Calculations on Ca2NiAs2 in #12 with HSE06 hybrid DFT yield a calculated band gap of 0.00 eV.
Calculations on NaLi2SbCl6 in #146 with HSE06 hybrid DFT yield a calculated band gap of 4.39 eV.
Calculations on Re2SCl8 in #12 with HSE06 hybrid DFT yield a calculated band gap of 0.79 eV.
Calculations on Ba3Al2P4 in #15 with HSE06 hybrid DFT yield a calculated band gap of 1.76 eV.
With HSE06 hybrid DFT, we obtain for Tl2(HF2)F in Immm a calculated band gap of 3.97 eV.
With HSE06 hybrid DFT, we obtain for YRhAu2 in I4/mmm a calculated band gap of 0.00 eV.
Calculations on CuZrTiO5 in #19 with HSE06 hybrid DFT yield a calculated band gap of 3.75 eV.
With HSE06 hybrid DFT, we obtain for Na6SbF12 in #148 a calculated band gap of 0.00 eV.
With r2SCAN meta-GGA, we obtain for BaCa2Ag4 in Immm a calculated band gap of 0.00 eV.
Calculations on C15H10F3N5O2 in #2 with HSE06 hybrid DFT yield a calculated band gap of 2.49 eV.
Experimentally, Bi2Hg3S2Cl8 (C2/m) has a band gap of 3.26 eV (optical measurement). Calculations on Bi2Hg3S2Cl8 in #12 with HSE06 hybrid DFT yield a calculated band gap of 4.04 eV.
Calculations on CsHfS3 in C2/c with HSE06 hybrid DFT yield a calculated band gap of 2.61 eV.
Calculations on Ba2ScPuS6 in #14 with r2SCAN+rVV10 yield a calculated band gap of 0.71 eV.
Calculations on PaIrAl5 in P4/mmm with r2SCAN meta-GGA yield a calculated band gap of 0.00 eV.
With HSE06 hybrid DFT, we obtain for FeCoGa in I4mm a calculated band gap of 0.00 eV.
With HSE06 hybrid DFT, we obtain for NaCuTiTeSe2 in #11 a calculated band gap of 0.00 eV.
With HSE06 hybrid DFT, we obtain for Cu3Fe4(PO4)6 in #2 a calculated band gap of 3.53 eV.
With r2SCAN+rVV10, we obtain for Ba3LuCrS6 in #167 a calculated band gap of 2.26 eV.
With HSE06 hybrid DFT, we obtain for Ca5P4 in #64 a calculated band gap of 1.29 eV.
Calculations on Ag2CuGaSe4 in #82 with HSE06 hybrid DFT yield a calculated band gap of 0.00 eV.
With HSE06 hybrid DFT, we obtain for Cu4HgF12 in #71 a calculated band gap of 0.00 eV.
Calculations on CsUZrTe5 in #51 with r2SCAN+rVV10 yield a calculated band gap of 0.00 eV.
Calculations on Hf2FePtSb2 in #122 with HSE06 hybrid DFT yield a calculated band gap of 1.68 eV.
With HSE06 hybrid DFT, we obtain for distrontium germanide in #194 a calculated band gap of 0.00 eV.
With r2SCAN meta-GGA, we obtain for VRu3Si in #63 a calculated band gap of 0.00 eV.
With HSE06 hybrid DFT, we obtain for ZnCo2Te4 in Fd-3m a calculated band gap of 0.25 eV.
With r2SCAN meta-GGA, we obtain for Zr5SnGe2 in I4/mcm a calculated band gap of 0.00 eV.
With HSE06 hybrid DFT, we obtain for Rb2K2IrO4 in #12 a calculated band gap of 2.37 eV.
Calculations on Rb3Th2PuSe6 in #12 with HSE06 hybrid DFT yield a calculated band gap of 0.00 eV.
With r2SCAN+rVV10, we obtain for Na2PmAcTe4 in #10 (remark: 4f levels left out) a calculated band gap of 1.66 eV.
With HSE06 hybrid DFT, we obtain for nickel cyanamide in #194 a calculated band gap of 3.32 eV.
Calculations on Lu(IO3)3 in #14 with HSE06 hybrid DFT yield a calculated band gap of 5.18 eV.